First-principles data

HSE06 run on Ba-Au-In compound BaAu2In2 (I4/mmm, #139) (remark: without LO-TO splitting) finished: highest phonon wavenumber at q = 0 (without LO–TO splitting) = 135 cm⁻¹
SevenNet-l3i5 (machine-learned potential) run on CoBi2O6 (P-31m), +2.4% uniaxial strain along [0001] (remark: without LO-TO splitting) finished: highest phonon wavenumber at q = 0 (without LO–TO splitting) = 499 cm⁻¹
PBEsol run on Li3Au4Zn (P4/mmm) (remark: without LO-TO splitting) finished: highest phonon wavenumber at q = 0 (without LO–TO splitting) = 424 cm⁻¹
r²SCAN run on Hg4Se5Sn2Te (P3m1, #156) (remark: without LO-TO splitting) finished: highest phonon wavenumber at q = 0 (without LO–TO splitting) = 177 cm⁻¹
CHGNet 0.3.0 (machine-learned potential) run on SnSi3 (Imm2), +1.6% uniaxial strain along [001] (remark: without LO-TO splitting) finished: highest phonon wavenumber at q = 0 (without LO–TO splitting) = 361 cm⁻¹
MACE-MPA-0 (machine-learned potential) run on Ni2CuIn (P4/mmm) (remark: without LO-TO splitting) finished: highest phonon wavenumber at q = 0 (without LO–TO splitting) = 223 cm⁻¹
PBEsol run on Na2TiO3 (C2/c) (remark: without LO-TO splitting) finished: highest phonon wavenumber at q = 0 (without LO–TO splitting) = 785 cm⁻¹
PET-OMAD-S+D3(BJ) (machine-learned potential) run on cesium lithium aluminum chloride (Cs2LiAlCl6) (Fm-3m, #225), +0.75% biaxial strain in the (111) plane (remark: without LO-TO splitting) finished: highest phonon wavenumber at q = 0 (without LO–TO splitting) = 343 cm⁻¹
PBEsol run on Mo-W-Ru-Ni compound Mo2WRu3Ni6 (C2/m, #12), -2.4% biaxial strain in the (001) plane (remark: without LO-TO splitting) finished: highest phonon wavenumber at q = 0 (without LO–TO splitting) = 289 cm⁻¹
PBEsol run on titanium niobium carbide (Ti3NbC4) (R-3m, #166) (remark: without LO-TO splitting) finished: highest phonon wavenumber at q = 0 (without LO–TO splitting) = 723 cm⁻¹
r²SCAN run on barium gallium niobium oxide (Ba2GaNbO6) (I4/mmm, #139), on the lattice of Sr2GaNbO6 (remark: without LO-TO splitting) finished: highest phonon wavenumber at q = 0 (without LO–TO splitting) = 848 cm⁻¹
PET-OMAD-S (machine-learned potential) run on GaAl2PSb2 (P3m1) (remark: without LO-TO splitting) finished: highest phonon wavenumber at q = 0 (without LO–TO splitting) = 410 cm⁻¹
GFN1-xTB (tight binding) run on InAl5As3P3 (P3m1), -3% biaxial strain in the (0001) plane, other dimensions held (remark: without LO-TO splitting) finished: highest phonon wavenumber at q = 0 (without LO–TO splitting) = 466 cm⁻¹
r²SCAN run on copper cadmium zinc oxide (Cu2CdZnO4) (I-42m, #121) (remark: without LO-TO splitting) finished: highest phonon wavenumber at q = 0 (without LO–TO splitting) = 561 cm⁻¹
PBEsol run on CsTiO6Br (P312) (remark: without LO-TO splitting) finished: highest phonon wavenumber at q = 0 (without LO–TO splitting) = 664 cm⁻¹
PET-OMat-S (machine-learned potential) run on Be3MgSeTe3 (R3m, #160), -0.8% uniaxial strain along [0001] (remark: without LO-TO splitting) finished: highest phonon wavenumber at q = 0 (without LO–TO splitting) = 533 cm⁻¹
PET-OMat-S+D3(BJ) (machine-learned potential) run on Hg4CdSeTe4 (R3m), +3.6% shear strain between [11-20] and [0001] (remark: without LO-TO splitting) finished: highest phonon wavenumber at q = 0 (without LO–TO splitting) = 159 cm⁻¹
r²SCAN run on sodium lithium tantalum sulfide (Na2LiTaS4) (P-42m, #111) (remark: without LO-TO splitting) finished: highest phonon wavenumber at q = 0 (without LO–TO splitting) = 444 cm⁻¹
PBEsol run on Y2ScInN4 (Cmmm), at 4 GPa (remark: without LO-TO splitting) finished: highest phonon wavenumber at q = 0 (without LO–TO splitting) = 632 cm⁻¹
r²SCAN run on monoclinic digallium trisulfide, -1% uniaxial strain along [010] (remark: without LO-TO splitting) finished: highest phonon wavenumber at q = 0 (without LO–TO splitting) = 406 cm⁻¹ [measured: unstrained Ga2S3 (Cc): highest zone-centre phonon = 411 cm⁻¹ (powder, infrared spectroscopy)]
BEEF-vdW run on Ba-Lu compound BaLu3 (P4/mmm, #123) (remark: without LO-TO splitting) finished: highest phonon wavenumber at q = 0 (without LO–TO splitting) = 108 cm⁻¹
MACE-MPA-0 (machine-learned potential) run on HfNbSi2C4 (P3m1) (remark: without LO-TO splitting) finished: highest phonon wavenumber at q = 0 (without LO–TO splitting) = 678 cm⁻¹
rVV10 run on Nb4S3Se5 (P3m1, #156), -1.2% uniaxial strain along [1-100] (remark: without LO-TO splitting) finished: highest phonon wavenumber at q = 0 (without LO–TO splitting) = 350 cm⁻¹
r²SCAN run on calcium tin telluride (Ca2SnTe3) (P-3m1, #164) (remark: without LO-TO splitting) finished: highest phonon wavenumber at q = 0 (without LO–TO splitting) = 216 cm⁻¹